First-principles data

Task: estimate the r²SCAN+rVV10 result for hexagonal BaP in No. 189.
Answer: calculated volume deformation potential of the minimum direct band gap 0.76 eV and incompressibility K 41.2 GPa

Task: estimate the DFT-r2SCAN result for orthorhombic CaGd$_{2}$O$_{4}$ in No. 62.
Answer: calculated volume deformation potential of the minimum direct band gap 2.95 eV, log-log slope of magnetic moment versus volume 0.00 and incompressibility K 88.8 GPa

Q: What does r²SCAN+rVV10 give for hexagonal MoTe$_{2}$ (molybdenum ditelluride) in No. 187?
A: The calculated volume deformation potential of the minimum direct band gap is 0.00 eV and the incompressibility K is 30.0 GPa.
As measured, MoTe2 (P63/mmc) has a bulk modulus of 39.41 GPa (powder, synchrotron X-ray diffraction in a diamond anvil cell).

Q: What does DFT-r2SCAN give for monoclinic CuSbBO$_{5}$ in No. 15?
A: The calculated volume deformation potential of the minimum direct band gap is 0.85 eV, the log-log slope of magnetic moment versus volume is 0.02 and the incompressibility K is 119 GPa.

Task: estimate the r²SCAN+U result for Ni3O4 in Cmmm.
Answer: calculated volume deformation potential of the minimum direct band gap 2.76 eV, log-log slope of magnetic moment versus volume 0.10 and incompressibility K 163 GPa

Task: estimate the DFT-r2SCAN result for tetragonal Cu$_{2}$BeSiS$_{4}$ in No. 121.
Answer: calculated volume deformation potential of the minimum direct band gap -4.11 eV and incompressibility K 94.2 GPa

Task: estimate the r²SCAN+rVV10 result for triclinic C$_{8}$H$_{6}$ClN$_{3}$O$_{2}$S$_{4}$ in No. 2.
Answer: calculated volume deformation potential of the minimum direct band gap 1.58 eV and incompressibility K 11.5 GPa

Task: estimate the DFT-r2SCAN result for Ba3ZnTa2O9 in P-3m1.
Answer: calculated volume deformation potential of the minimum direct band gap -0.76 eV and incompressibility K 152 GPa

Task: estimate the DFT-r2SCAN result for monoclinic DyPtF$_{7}$ in No. 14 (remark: 4f levels left out).
Answer: calculated volume deformation potential of the minimum direct band gap -2.04 eV and incompressibility K 56.7 GPa

Q: What does r²SCAN+rVV10 give for monoclinic CaSb$_{2}$O$_{4}$ in No. 12?
A: The calculated volume deformation potential of the minimum direct band gap is 1.56 eV and the incompressibility K is 28.1 GPa.

Q: What does DFT-r2SCAN give for hexagonal Y$_{3}$AgGeS$_{7}$ in No. 173?
A: The calculated volume deformation potential of the minimum direct band gap is 0.19 eV and the incompressibility K is 67.0 GPa.

Q: What does DFT-r2SCAN give for rhombohedral IrNb$_{3}$(PO$_{4}$)$_{6}$ in No. 146?
A: The calculated volume deformation potential of the minimum direct band gap is -0.38 eV and the incompressibility K is 62.7 GPa.

Task: estimate the r²SCAN+rVV10 result for monoclinic MnSnS$_{4}$ in No. 10.
Answer: calculated volume deformation potential of the minimum direct band gap 3.67 eV, log-log slope of magnetic moment versus volume 0.24 and incompressibility K 27.2 GPa

Q: What does DFT-r2SCAN give for triclinic Pd$_{3}$(AsO$_{4}$)$_{2}$ in No. 2?
A: The calculated volume deformation potential of the minimum direct band gap is -1.01 eV and the incompressibility K is 27.6 GPa.

Q: What does DFT-r2SCAN give for CuIrF6 in C2/c?
A: The calculated volume deformation potential of the minimum direct band gap is 2.38 eV, the log-log slope of magnetic moment versus volume is 0.01 and the incompressibility K is 45.7 GPa.

Q: What does DFT-r2SCAN give for rhombohedral ordered Hg$_{0.5}$Cd$_{0.5}$O in No. 166?
A: The calculated volume deformation potential of the minimum direct band gap is -0.01 eV and the incompressibility K is 80.9 GPa.

Q: What does r²SCAN+rVV10 give for Au3NbTe4 in P-43m?
A: The calculated volume deformation potential of the minimum direct band gap is 0.14 eV and the incompressibility K is 33.5 GPa.

Q: What does r²SCAN+U give for monoclinic Ca$_{4}$Ti$_{4}$O$_{11}$ in No. 6?
A: The calculated volume deformation potential of the minimum direct band gap is 5.01 eV, the log-log slope of magnetic moment versus volume is 4.39 and the incompressibility K is 142 GPa.

Task: estimate the r²SCAN+rVV10 result for PtGeS4 in C2/m.
Answer: calculated volume deformation potential of the minimum direct band gap 1.99 eV and incompressibility K 32.0 GPa

Q: What does DFT-r2SCAN give for FeAl2 in Fddd?
A: The calculated volume deformation potential of the minimum direct band gap is -2.74 eV, the log-log slope of magnetic moment versus volume is 2.68 and the incompressibility K is 119 GPa.

Task: estimate the DFT-r2SCAN result for LiEr2(SO4)2F3 in Pbcn (remark: 4f levels left out).
Answer: calculated volume deformation potential of the minimum direct band gap -3.90 eV and incompressibility K 87.2 GPa

Q: What does r²SCAN+U give for triclinic Sr$_{5}$Ti$_{5}$O$_{13}$ in No. 2?
A: The calculated volume deformation potential of the minimum direct band gap is -0.98 eV, the log-log slope of magnetic moment versus volume is 0.18 and the incompressibility K is 131 GPa.

Q: What does r²SCAN+U give for triclinic BaAgCoF$_{6}$ in No. 1?
A: The calculated volume deformation potential of the minimum direct band gap is -0.61 eV, the log-log slope of magnetic moment versus volume is 0.02 and the incompressibility K is 40.3 GPa.

Task: estimate the DFT-r2SCAN result for hexagonal LaTa$_{7}$O$_{19}$ (lanthanum heptatantalate) in No. 188.
Answer: calculated volume deformation potential of the minimum direct band gap -1.46 eV and incompressibility K 201 GPa

Task: estimate the DFT-r2SCAN result for monoclinic LiInMo$_{2}$O$_{8}$ (lithium indium molybdate) in No. 15.
Answer: calculated volume deformation potential of the minimum direct band gap -0.75 eV and incompressibility K 121 GPa

Q: What does r²SCAN+U give for triclinic CrW$_{3}$(PO$_{4}$)$_{6}$ in No. 1?
A: The calculated volume deformation potential of the minimum direct band gap is 0.04 eV, the log-log slope of magnetic moment versus volume is 0.05 and the incompressibility K is 60.2 GPa.

Task: estimate the r²SCAN+U result for orthorhombic NiPdPt$_{2}$O$_{6}$ in No. 65.
Answer: calculated volume deformation potential of the minimum direct band gap -3.62 eV, log-log slope of magnetic moment versus volume 0.02 and incompressibility K 218 GPa

Task: estimate the r²SCAN+rVV10 result for cubic Sr$_{8}$N$_{4}$S in No. 216.
Answer: calculated volume deformation potential of the minimum direct band gap -0.15 eV and incompressibility K 43.2 GPa

Q: What does r²SCAN+rVV10 give for KNdSiS4 in P21 (remark: 4f levels left out)?
A: The calculated volume deformation potential of the minimum direct band gap is 2.39 eV and the incompressibility K is 26.7 GPa.

Task: estimate the DFT-r2SCAN result for tetragonal hafnium dioxide.
Answer: calculated volume deformation potential of the minimum direct band gap -0.29 eV and incompressibility K 194 GPa
Measurements on HfO2 (PbCl2 type, Pnma) find a bulk modulus of 340 GPa.

Q: What does DFT-r2SCAN give for trigonal ordered Rb$_{0.5}$Na$_{0.5}$ZnP in No. 164?
A: The calculated volume deformation potential of the minimum direct band gap is -4.17 eV and the incompressibility K is 36.8 GPa.

Q: What does r²SCAN+rVV10 give for BiTe2Br4 in P-1?
A: The calculated volume deformation potential of the minimum direct band gap is 2.46 eV and the incompressibility K is 16.8 GPa.